r2SCAN+D3(BJ)-ATM+SOC run on AlRu₃Ti₄ (Pmmm) finished: mean atomic volume = 15 Å^3/atom
OFR2 run on GaAl₄N₅ (Immm) finished: mean atomic volume = 9 Å^3/atom
OFR2 run on AlBNP (Pmm2), +2.4% [001] uniaxial strain finished: density of states N(E) averaged over approximately EF ± 0.2 eV = 0.178 states/eV per atom, Fermi velocity averaged over the Fermi surface = 7.814 10⁵ m/s, strain-induced change in total energy = 3.491 meV/atom, uniaxial stress (tension positive) = 4.249 GPa
vdW-DF2 run on 2H-SnS2 (P-3m1), +1.6% uniaxial strain along [11-20], other dimensions held finished: calculated minimum vertical band gap = 0.376 eV [expt.: unstrained SnS2 (CdI2 type, P-3m1): smallest direct gap 2.88 eV (single crystal, forbidden direct transitions, optical absorption)]
DFT-r2SCAN run on RuTi₄ (I4/m) finished: calculated electronic band gap = 0.0 eV
SevenNet-0 (machine-learned potential) run on SnSc₂As (R3̄m) finished: elastic modulus C44 = 20.79 GPa, Hill-averaged Poisson ratio = 0.398, longitudinal sound speed in the polycrystalline material = 4.375 km/s, transverse elastic wave velocity in the polycrystal = 1.798 km/s, Debye temperature from elastic constants = 213.3 K
DFT-PBEsol run on GaAs (P6₃/mmc), at the lattice parameters of AlAs finished: phonon-induced electrical resistivity parallel to the basal plane at 300 K = 22.57 μΩ-cm, phonon-limited electrical resistivity ρc at 300 K = 18.62 μΩ-cm, electron-phonon coupling constant λ = 0.804, electron mean free path λ (300 K) = 5.449 nm
DFT-r2SCAN run on SnZn₂GeP₄ (I4̄), [100]–[001] shear strain: +3.6% finished: min. optical phonon freq. at Γ (imag. as negative) = 92.77 cm-1, orientationally averaged electronic relative permittivity εr,∞ = 10.63, long-wavelength index of refraction (isotropic average) = 3.260
PET-MAD-S 1.6 (machine-learned potential) run on InAl3N2As2 (P3m1) finished: ΔHf = -0.5 eV per atom
DFT (LDA) run on ZnZr₅ (P4/mmm) (remark: without LO-TO splitting) finished: highest Γ-point phonon frequency = 207 cm-1
DFT-HSE06 run on Te (P3121), +1% uniaxial strain along [0001] finished: calculated minimum vertical band gap = 0.970 eV [expt.: unstrained Te (P3121): band gap 0.33 eV]
DFT-r2SCAN run on AlB₂N₃ (I4̄m2), under 3 GPa pressure finished: volumetric strain = -0.945 %
RPA@PBEsol run on SnCo₂Rh (P4/mmm) (remark: doubtful: it includes the strain energy of another functional's geometry) finished: ΔHf = -0.1 eV per atom
PET-MAD-S 1.6+D3(BJ) (machine-learned potential) run on Mg₃Pb₄Se₂Te₅ (R3m) finished: ΔHf = -0.7 eV per atom
DFT-r2SCAN run on Mo₄Ta (P1̄) finished: density of states N(E) averaged over approximately EF ± 0.4 eV = 0.471 states/eV per atom
DFT-r2SCAN run on PdNiRh₄La₂B₂ (I4/mmm), +1.5% [001] uniaxial strain finished: density of states N(E) averaged over approximately EF ± 0.2 eV = 0.184 states/eV per atom, strain-induced change in total energy = 2.241 meV/atom, uniaxial stress (tension positive) = 3.063 GPa
SevenNet-0 (machine-learned potential) run on MnLiCsTe₂ (I4̄m2), under biaxial strain of +1.6% in the (001) plane, other dimensions fixed (remark: not the ground state; without LO-TO splitting) finished: highest Γ-point phonon frequency = 257 cm-1
PBEsol+D3 run on BiLi₄K₂As (Pmm2) finished: mean atomic volume = 25 Å^3/atom
DFT-r2SCAN run on PbGa₂Ni₂ (P3̄m1) finished: crystal density = 9.550 g/cc, nearest-neighbor distance averaged over all atoms = 2.412 Å, unit cell dimension a = 4.380 Å, unit-cell edge length c = 4.856 Å, mean distance d_avg of the 6 nearest atoms from the Pb site = 2.625 Å
DFT-PBEsol run on Ru₄FeMnTi₂ (I4/mmm) finished: transverse elastic wave velocity in the polycrystal = 3.495 km/s, Debye temperature from elastic constants = 488.9 K
DFT-HSE06 run on YLa₂Ge (P4/mmm) finished: elastic modulus C13 = 34.57 GPa, elastic modulus C33 = 79.28 GPa, elastic modulus C44 = 39.80 GPa, Hill-averaged Poisson ratio = 0.239, longitudinal sound speed in the polycrystalline material = 3.668 km/s, transverse elastic wave velocity in the polycrystal = 2.150 km/s
LAK run on Ti2WMoC4 (P2/m) finished: density of states N(E) averaged over approximately EF ± 0.2 eV = 0.291 states/eV per atom
DFT-PBEsol run on NiTaGe₂ (P4/mmm) finished: ΔHf = 0.0 eV per atom
DFT-HSE06 run on PtWTi₂ (Fm3̄m) (remark: doubtful) finished: density of states N(E) averaged over approximately EF ± 0.2 eV = 0.178 states/eV per atom
vdW-DF-cx run on Bi₂AuAgSr₂ (Cm) (remark: doubtful: it includes the strain energy of another functional's geometry) finished: ΔHf = -0.7 eV per atom
optB88-vdW run on TlSiP (R3m), at the lattice parameters of AlSiP (remark: doubtful: the gap is so narrow that the bands may be crossed or inverted) finished: calculated minimum vertical band gap = 0.301 eV
PET-OMAD-S+D3(BJ) (machine-learned potential) run on HgF₂ (Pnma) finished: min. optical phonon freq. at Γ (imag. as negative) = 38.74 cm-1
DFT-HSE06 run on IrKTe₂ (P3̄m1) finished: min. optical phonon freq. at Γ (imag. as negative) = 88.72 cm-1
DFT-PBEsol run on Mg₂Ba₂TeSe₃ (Pm) finished: calculated electronic band gap = 1.6 eV
DFT-PBEsol run on Sc2SiGeO7 (Cm) finished: mean atomic volume = 12 Å^3/atom
rVV10 run on Nb₄S₃Se₅ (P3m1), +2.4% [11̄00] uniaxial strain, lateral dimensions fixed (remark: without LO-TO splitting) finished: highest Γ-point phonon frequency = 337 cm-1
DFT-HSE06 run on Ru₃Mo₅ (Cmmm), at the lattice parameters of Ta₅Ru₃ finished: density of states N(E) averaged over approximately EF ± 0.2 eV = 0.725 states/eV per atom